C6N3S2F8 (P-1): theory against experiment

Volume: expt.: 13.54 Å³/atom (173 K, diffraction) | calculated: r2SCAN+rVV10 12.56 Å³/atom